[DFT-HSE06] CuCd2InSe4 in Cm: calculated maximum gap around the Fermi energy = 0.677 eV, calculated E_LUMO − E_HOMO = 0.677 eV; vs lab value: CuCd2InSe4 (alloy, F-43m): band gap = 1.05 eV
[DFT-HSE06] InGaAlSb3 in Cm, germanium dopant on an antimony site (next to 1 Al, 1 Ga and 2 In), 1-in-18 replacement: calculated maximum gap around the Fermi energy = 0.881 eV, calculated E_LUMO − E_HOMO = 0.000 eV
[mBEEF] PbSn2S3 in P-1: calculated maximum gap around the Fermi energy = 1.315 eV, calculated E_LUMO − E_HOMO = 1.315 eV
[DD-r²SCANH] chalcopyrite-type CuPN2, selenium dopant on a nitrogen site, 1-in-20 replacement: calculated maximum gap around the Fermi energy = 1.569 eV, calculated E_LUMO − E_HOMO = 1.569 eV, net spin magnetisation per cell = 1 Bohr magnetons, highest spin moment of any atom = 0.214 Bohr magnetons
[DFT (LDA)] 1T-HfSe2 in P-3m1, S substituting for Se, 1 in 18: calculated maximum gap around the Fermi energy = 0.397 eV, calculated E_LUMO − E_HOMO = 0.397 eV; vs lab value: undoped HfSe2 (CdI2 type, P-3m1): band gap = 1.13 eV (indirect, optical absorption)
[HISS] silver aluminate (AgAlO2) in Pna21, indium dopant on a silver site, 1-in-8 replacement: calculated maximum gap around the Fermi energy = 2.111 eV, calculated E_LUMO − E_HOMO = 2.111 eV; vs lab value: undoped AgAlO2 (orthorhombic β, Pna21): band gap = 2.95 eV
[DFT-HSE06] cubic zinc telluride, rhodium dopant on a zinc site, 1-in-16 replacement (remark: doubtful): calculated maximum gap around the Fermi energy = 1.141 eV; vs lab value: undoped ZnTe (F-43m): band gap = 2.39 eV (2 K)
[DFT-PBEsol] TiSnS4 in I-4, gallium dopant on a titanium site, 1-in-5 replacement: calculated maximum gap around the Fermi energy = 0.980 eV, calculated E_LUMO − E_HOMO = 0.000 eV
[r²SCAN+D4] strontium dialuminate (SrAl4O7) in C2/c: calculated maximum gap around the Fermi energy = 4.516 eV, calculated E_LUMO − E_HOMO = 4.516 eV; vs lab value: SrAl4O7 (C2/c): optical gap = 5.11 eV (powder, doped with 15% Dy3+, combustion synthesis, UV absorption)
[HSE12] Y2C3N6 in C2/m, Ga substituting for C (site 1 of 2), 1 in 9: calculated maximum gap around the Fermi energy = 2.978 eV, calculated E_LUMO − E_HOMO = 1.138 eV, net spin magnetisation per cell = 1 Bohr magnetons, highest spin moment of any atom = 0.343 Bohr magnetons
[r²SCAN+D3(BJ)-ATM] In2GaAl3Sb6 in P-4m2: calculated maximum gap around the Fermi energy = 0.840 eV, calculated E_LUMO − E_HOMO = 0.840 eV
[DD-r²SCANH] Cu2GaAlSe4 in I-42m: calculated maximum gap around the Fermi energy = 1.421 eV, calculated E_LUMO − E_HOMO = 1.421 eV; vs lab value: CuAl0.5Ga0.5Se2 (alloy): band gap = 2.21 eV (single crystal, 10 K, from A exciton series, wavelength-modulated reflectivity)
[DFT-PBEsol] Ti5Pt5Ge3Si2 in Cm: calculated maximum gap around the Fermi energy = 0.887 eV, calculated E_LUMO − E_HOMO = 0.887 eV
[TPSSh] bismuth oxytelluride (Bi2O2Te) in I4/mmm, selenium dopant on an oxygen site, 1-in-10 replacement: calculated maximum gap around the Fermi energy = 0.500 eV, calculated E_LUMO − E_HOMO = 0.500 eV
[RS-DDH] Sc4InAl2N7 in Cm, neutral antisite indium on the scandium sublattice (site 1 of 4), 42-atom host supercell: calculated maximum gap around the Fermi energy = 2.172 eV, calculated E_LUMO − E_HOMO = 2.172 eV
[DD-r²SCANH] Na4UO5 in I4/m, neutral oxygen vacancy (5-fold site), 40-atom host supercell (remark: doubtful): calculated maximum gap around the Fermi energy = 2.168 eV